Computed values

Q: What does r2SCAN give for RbKAuP (No. 11)?
A: The mass density is 4.932 g/cm^3, the average nearest-neighbour interatomic distance is 2.892 Å, the cell parameter a is 6.159 Å, the b lattice parameter is 6.302 Å, the c-axis lattice parameter is 6.389 Å and the lattice angle β of the conventional cell is 106.8 °.

Task: estimate the HSE06 result for Sr3PBr3 (No. 221).
Answer: mass density 3.710 g/cm^3, average nearest-neighbour interatomic distance 3.102 Å, cell parameter a 6.204 Å and avg. NN distance at the P site (6 neighbors) 3.102 Å

Task: estimate the r2SCAN result for RaPdI6 (R-3m).
Answer: mass density 5.658 g/cm^3, average nearest-neighbour interatomic distance 2.845 Å, cell parameter a 11.23 Å, c-axis lattice parameter 8.821 Å and average distance from the I site to its first coordination shell 2.733 Å

Task: estimate the r2SCAN result for BaAl2Se4 (No. 66).
Answer: mass density 4.112 g/cm^3, average nearest-neighbour interatomic distance 2.535 Å, cell parameter a 6.213 Å, b lattice parameter 11.46 Å, c-axis lattice parameter 11.50 Å and mean separation ⟨d⟩ between aluminum and its 4 closest neighbors 2.402 Å
Measurements on BaAl2Se4 (P4/nnc) find a density of 4.18 g/cm³ (directly measured density).

Q: What does PBEsol give for ZrCoGa5 (No. 123)?
A: The mass density is 7.573 g/cm^3, the average nearest-neighbour interatomic distance is 2.538 Å, the cell parameter a is 4.079 Å, the c-axis lattice parameter is 6.574 Å and the avg. NN distance at the Co site (8 neighbors) is 2.409 Å.

Q: What does r2SCAN give for ScInZr2C4 (No. 65)?
A: The mass density is 6.143 g/cm^3, the average nearest-neighbour interatomic distance is 2.331 Å, the cell parameter a is 6.641 Å, the b lattice parameter is 9.452 Å, the c-axis lattice parameter is 3.361 Å and the avg. NN distance at the C site (6 neighbors) is 2.363 Å.

Q: What does r²SCAN+D3(BJ) give for NbSn3Se8 (No. 10)?
A: The mass density is 5.845 g/cm^3, the average nearest-neighbour interatomic distance is 2.661 Å, the cell parameter a is 6.669 Å, the b lattice parameter is 3.758 Å, the c-axis lattice parameter is 12.25 Å and the lattice angle β of the conventional cell is 90.17 °.

Task: estimate the r2SCAN result for Sr2TeS (No. 123).
Answer: mass density 4.212 g/cm^3, average nearest-neighbour interatomic distance 3.207 Å, mean separation ⟨d⟩ between sulfur and its 6 closest neighbors 3.208 Å and mean separation ⟨d⟩ between tellurium and its 6 closest neighbors 3.208 Å

Task: estimate the r2SCAN result for Heusler ZrPd2Al (Fm-3m) (+2% biaxial strain in the (001) plane).
Answer: mass density 8.211 g/cm^3, average nearest-neighbour interatomic distance 2.793 Å, shortest center-to-vertex distance in the Pd coordination polyhedron 2.793 Å, longest center-to-vertex distance in the Pd coordination polyhedron 2.793 Å and (001) out-of-plane strain -2.856 %

Q: What does r2SCAN give for Hg2Zn5S5Te2 (No. 160)?
A: The mass density is 5.686 g/cm^3, the average nearest-neighbour interatomic distance is 2.433 Å, the cell parameter a is 4.063 Å, the c-axis lattice parameter is 70.07 Å and the avg. NN distance at the Hg site (4 neighbors) is 2.546 Å.

Q: What does PBEsol give for Sr2GaNbO6 (No. 87)?
A: The mass density is 5.916 g/cm^3, the average nearest-neighbour interatomic distance is 2.103 Å, the cell parameter a is 5.544 Å, the c-axis lattice parameter is 7.924 Å and the avg. NN distance at the Ga site (6 neighbors) is 1.981 Å.
When Sr2GaNbO6 (I4/m) is measured, a = 5.575 Å (X-ray powder diffraction).

Q: What does r2SCAN give for WNi2Al (No. 194)?
A: The mass density is 10.66 g/cm^3, the average nearest-neighbour interatomic distance is 2.422 Å, the cell parameter a is 3.975 Å, the c-axis lattice parameter is 7.473 Å and the avg. NN distance at the W site (8 neighbors) is 2.577 Å.

Q: What does r2SCAN give for HfTi2Au2NiAl3 (No. 38)?
A: The mass density is 9.122 g/cm^3, the average nearest-neighbour interatomic distance is 2.549 Å, the cell parameter a is 3.884 Å, the b lattice parameter is 11.53 Å, the c-axis lattice parameter is 6.565 Å and the avg. NN distance at the Au site (9 neighbors) is 2.730 Å.

Task: estimate the PBEsol result for Mg3Lu (No. 225).
Answer: mass density 4.432 g/cm^3, average nearest-neighbour interatomic distance 3.113 Å, cell parameter a 7.189 Å and avg. NN distance at the Lu site (8 neighbors) 3.113 Å

Task: estimate the r2SCAN result for Zr4Ga2CN (No. 164).
Answer: mass density 6.646 g/cm^3, average nearest-neighbour interatomic distance 2.447 Å, cell parameter a 3.308 Å, c-axis lattice parameter 13.98 Å and avg. NN distance at the Zr site (3 neighbors) 2.285 Å

Q: What does PBEsol give for Al3Bi2SbO6 (No. 12)?
A: The mass density is 7.428 g/cm^3, the average nearest-neighbour interatomic distance is 2.083 Å, the cell parameter a is 5.290 Å, the b lattice parameter is 9.160 Å, the c-axis lattice parameter is 6.841 Å and the lattice angle β of the conventional cell is 104.9 °.

Task: estimate the r2SCAN result for GaSH (No. 187).
Answer: mass density 4.741 g/cm^3, average nearest-neighbour interatomic distance 2.196 Å, cell parameter a 3.398 Å, c-axis lattice parameter 3.600 Å and avg. NN distance at the Ga site (3 neighbors) 1.962 Å

Q: What does r2SCAN give for MoCuAl (No. 69)?
A: The mass density is 7.302 g/cm^3, the average nearest-neighbour interatomic distance is 2.469 Å, the cell parameter a is 4.788 Å, the b lattice parameter is 7.744 Å, the c-axis lattice parameter is 9.149 Å and the avg. NN distance at the Mo site (13 neighbors) is 2.817 Å.

Q: What does r2SCAN give for LiScPtSn (No. 216) (+2% biaxial strain in the (001) plane)?
A: The mass density is 8.736 g/cm^3, the average nearest-neighbour interatomic distance is 2.827 Å, the shortest center-to-vertex distance in the Sc coordination polyhedron is 2.827 Å, the longest center-to-vertex distance in the Sc coordination polyhedron is 2.827 Å and the (001) out-of-plane strain is -2.070 %.

Task: estimate the r2SCAN result for BaN2 (I4/mmm).
Answer: mass density 4.976 g/cm^3, average nearest-neighbour interatomic distance 1.721 Å, cell parameter a 4.082 Å, c-axis lattice parameter 6.623 Å and avg. NN distance at the Ba site (10 neighbors) 2.900 Å

Q: What does r2SCAN give for ZnScAlSe3Te (No. 1)?
A: The mass density is 4.284 g/cm^3, the average nearest-neighbour interatomic distance is 2.468 Å, the cell parameter a is 5.671 Å, the b lattice parameter is 5.686 Å, the c-axis lattice parameter is 7.202 Å and the avg. NN distance at the Sc site (4 neighbors) is 2.632 Å.

Q: What does PBEsol give for Ta3Ag2Au (No. 12)?
A: The mass density is 15.65 g/cm^3, the average nearest-neighbour interatomic distance is 2.823 Å, the cell parameter a is 9.353 Å, the b lattice parameter is 3.994 Å, the c-axis lattice parameter is 5.821 Å and the lattice angle β of the conventional cell is 111.2 °.

Q: What does r2SCAN give for Ca3PbF8 (No. 221) (-0.8% biaxial strain in the (001) plane)?
A: The mass density is 4.658 g/cm^3, the average nearest-neighbour interatomic distance is 2.384 Å, the shortest center-to-vertex distance in the F coordination polyhedron is 2.374 Å, the longest center-to-vertex distance in the F coordination polyhedron is 2.905 Å and the (001) out-of-plane strain is 0.566 %.

Q: What does r²SCAN+D3(BJ) give for Bi2Sb2SSeTe4 (No. 8)?
A: The mass density is 6.820 g/cm^3, the average nearest-neighbour interatomic distance is 2.907 Å, the cell parameter a is 20.25 Å, the b lattice parameter is 4.237 Å, the c-axis lattice parameter is 7.340 Å and the lattice angle β of the conventional cell is 97.22 °.